r2SCAN+rVV10 gives a (105)-oriented surface of Mo₂Tc (space group I4/mmm, tetragonal) a surface energy per unit area of 3.41 J/m^2.

In the lab, MoO3 (orthorhombic alpha-MoO3, Pnma) shows a smallest direct gap of 3.2 eV (nanostructure, diffuse reflectance spectroscopy). DFT-HSE06 gives ε-molybdic oxide a computed direct gap Eg^dir of 4.02 eV.

DFT-HSE06 gives Al₂B₂Be₇O₁₅Si (space group R3m, rhombohedral) a computed Eg of 6.60 eV.

DFT-HSE06 gives spinel magnesium chromite (temperature: 600) a four-phonon scattering rate normalized to the total rate for heat-carrying phonons at 600 K (BTE at the HSE06 level) of 6.7 % and a mean free path above which phonons carry half of the heat at 600 K (Boltzmann transport, HSE06) of 88.2 nm.

r2SCAN+rVV10 predicts that Na2MgSnS4 (space group P2/m) has a volume per atom of 20.0 Å3/atom.

Boltzmann equation in r2SCAN gives Al₂GeO₅ (space group C2/c, monoclinic) (temperature: 300) a κl,avg (300 K, phonon BTE, r2SCAN) of 15.59 W/m·K, a lattice thermal conductivity along the least conductive direction at 300 K (r2SCAN) of 14.3 W/m·K, a ratio of largest to smallest principal lattice thermal conductivity at 300 K from the phonon Boltzmann equation at the r²SCAN level of 1.22, an average frequency-normalised phonon linewidth at 300 K (Boltzmann transport, r2SCAN) of 1.10 % and a r2SCAN BTE coherent share of κ_lat at 300 K of 3.71 %.

DFT-r2SCAN gives S₂SeZn₃ (space group Cc, monoclinic) a volume per atom of 20.6 Å3/atom.

DFT-r2SCAN predicts that Bi₃O₁₂SbSr₄ (space group P1̄, triclinic) has a heat of formation of -2.11 eV/atom.

DFT-r2SCAN gives Bi₂Ca₁₁O₁₁ (space group I4/mmm, tetragonal) a reflectance contrast between polarisations at 633 nm of 49 points.

Meep, on r2SCAN with the gap of HSE06 gives BaSrTe2 (space group R-3m) a wire grid polarizer contrast ratio at 248 nm of 33.5 dB and a wire-grid transmittance T at λ = 248 nm of 44 %.

DFT-r2SCAN gives Cu2Al3 (space group P63/mmc) a heat of formation of -0.10 eV/atom.

r2SCAN+U gives O₈SnV₃ (space group P1, triclinic) a compression modulus of 207 GPa.

DFT-PBEsol gives a (100)-oriented surface of Ag₃Cs₂ (space group Immm, orthorhombic) a surface energy per unit area of 0.24 J/m^2.

DFT-r2SCAN gives HfN₂O₂Y₂ (space group Pbam, orthorhombic) a mass density of 7.49 g cm⁻³ and a cohesion energy of 7.02 eV/atom.

DD-RSH-CAM with spin-orbit coupling gives 2H delafossite copper(I) aluminate a computed Eg of 4.34 eV.

r2SCAN+U gives the (010) surface of CrHfSbO6 (space group Pnc2) a surface energy per unit area of 1.90 J/m^2.

DFT-PBEsol predicts that a (0001)-oriented surface of BeGa₂Pt₂ (space group P3̄m1, trigonal) has a WF of 4.54 eV.

r2SCAN+rVV10 gives MgSb₂Zr₅ (space group P4̄m2, tetragonal) a volume per atom of 21.9 Å3/atom.

DFT-r2SCAN gives Fe3Zn (space group Fm-3m) a heat of formation of 0.04 eV/atom.

r2SCAN+rVV10 gives GaIn₃N₄ (space group Pmn2₁, orthorhombic) a mass density of 6.81 g cm⁻³, an energy relative to competing phases of 14 meV/atom and a cohesion energy of 4.03 eV/atom.

r2SCAN+rVV10 with the gap of HSE06, with independent particles predicts that Br₂HgIn₂Se₃ (space group C2, monoclinic) has an extinction coefficient κ of the film at a wavelength of 193 nm of 1.38 and a film RI at 193 nm of 2.29.

r2SCAN+rVV10 predicts that a (019)-oriented surface of Au₃Cs₂ (space group Immm, orthorhombic) has a surface energy per unit area of 0.35 J/m^2.

DFT-r2SCAN predicts that a (010)-oriented surface of GaN₃W (space group Cc, monoclinic) has a surface energy per unit area of 1.44 J/m^2.

DFT-r2SCAN predicts that the (110) surface of Mo3Ir (space group Pm-3n) has a surface energy per unit area of 3.05 J/m^2.